Q: What does r2SCAN, corrected for spin-orbit coupling give for NbAu<sub>2</sub> (space group P6/mmm)?
A: The formation energy per atom is -0.21 eV per atom.

Task: estimate the PBE0 result for C15 NbCr<sub>2</sub> (space group Fd-3m).
Answer: formation energy per atom 0.70 eV per atom
In the lab, it shows a formation enthalpy of -0.03006 eV/atom (drop solution calorimetry).

Task: estimate the vdW-DF3-opt2 result for perovskite KZnF3 (space group Pm-3m).
Answer: theoretical VBM–CBM gap 3.77 eV

Q: What does LAK give for NaYTe<sub>4</sub>O<sub>10</sub> (space group P4<sub>2</sub>/nbc)?
A: The formation energy per atom is -1.75 eV per atom.

Q: What does revPBE give for orthorhombic SiS2 (space group Ibam) (remark: it relaxed far from the starting structure)?
A: The formation energy per atom is -0.70 eV per atom.
Experimentally, it has a formation enthalpy of -250.6 kJ/mol, or -0.8658 eV/atom (298 K).

Q: What does r2SCAN give for Cs<sub>2</sub>AgVS<sub>4</sub> (space group Fddd)?
A: The atomic volume is 31.6 Å^3/atom.
In experiments on it, the volume is 30.87 Å³/atom (diffraction).

Q: What does r2SCAN+D4 give for CaMgSi (space group Pnma)?
A: The atomic volume is 22.6 Å^3/atom.
As measured, CaMgSi (Pnma) has a volume of 22.68 Å³/atom (100 K, diffraction).

Q: What does vdW-DF-cx give for rock-salt NaCl (space group Fm-3m)?
A: The length of lattice vector a is 5.656 angstrom.
Experimentally, NaCl (Fm-3m) has a = 5.63 Å (X-ray diffraction).

Q: What does PBEsol give for chalcopyrite CdSnAs<sub>2</sub>?
A: The length of lattice vector a is 6.109 angstrom and the cell parameter along the c axis is 11.988 angstrom.
When it is measured, a = 6.089, c = 11.925 Å (chalcopyrite, 298 K).

Task: estimate the vdW-DF2 result for Yb<sub>2</sub>CdS<sub>4</sub> (space group Fd-3m).
Answer: length of lattice vector a 11.456 angstrom
In the lab, it shows a = 11.04 Å (spinel).

Task: estimate the optB86b-vdW result for YTe<sub>3</sub> (space group Cmcm).
Answer: atomic volume 29.9 Å^3/atom

Task: estimate the PBEsol, harmonic, on the crystal relaxed again in that result for sanmartinite (ZnWO<sub>4</sub>) (remark: without LO-TO splitting).
Answer: highest Γ-point phonon frequency 880 1/cm
In experiments on ZnWO4 (P2/c), the highest zone-centre phonon is 906.9 cm⁻¹ (Raman scattering).